Computed values

Formula; Symmetry; System; experiment; Functional; Result
MoO3; P212121; -; MoO3 (molybdite, Pnma): density 4.72 g/cm³; r2SCAN+U; "density 4.53 g/cm³; energy above competing phases -37 meV/atom"
Ge4S3Se; P-1, No. 2; -; -; r2SCAN+rVV10; calculated least direct gap 1.24 eV
Cs2S3Sn2; P63/mmc, No. 194; -; -; r2SCAN+rVV10; volume 37.5 Å³/atom
InNbO3(02-21) surface; R3m, No. 160; -; -; r2SCAN meta-GGA; surface energy 0.31 J/m2
CaHf2SnS6; P21/m; -; -; r2SCAN+rVV10; "density 5.25 g/cm³; energy above competing phases 38 meV/atom; cohesive energy 5.41 eV/atom"
Be5Cu15Mg13(0001) surface; P3m1, No. 156; slab: large; -; r2SCAN meta-GGA; "adsorption energy of Cl by r2SCAN -1.99 eV; adsorption energy of OH by r2SCAN -1.90 eV; adsorption energy of Cl less that of OH by r2SCAN -0.08 eV"
Cr3N6Sc2; P63/mcm, No. 193; -; -; r2SCAN meta-GGA; volume 9.6 Å³/atom
Ni2Ga3Sb; R3m; -; -; r2SCAN meta-GGA; bulk modulus 111 GPa
PdSe; P42/m; (210) surface; -; r2SCAN meta-GGA; adsorption energy of whole CH4 in r2SCAN -0.12 eV
CHgTa2; P-3m1, No. 164; -; -; r2SCAN meta-GGA; bulk modulus 183 GPa
Cl4H2K6NiO12PtS4; Cm, No. 8; start: r²SCAN; -; GW (G₀W₀@r2SCAN); calculated band gap 4.05 eV
NaS4SiSr4; Ccce, No. 68; -; -; HSE06 hybrid DFT; "calculated least direct gap 1.75 eV; calculated band gap with spin-orbit coupling 1.52 eV"
GeHg2P4Si; I-42m, No. 121; -; -; r2SCAN+rVV10; formation energy 0.02 eV/atom
NdPaO4; Fd-3m; -; -; r2SCAN meta-GGA; bulk modulus 197 GPa
Ba2In2Se5; C2/c, No. 15; -; Ba2In2Se5 (Pbca): volume 30.57 Å³/atom (diffraction); r2SCAN+rVV10; volume 31.1 Å³/atom
GeSi9; R3m; -; -; DD-r2SCANH with spin-orbit coupling; calculated band gap 0.99 eV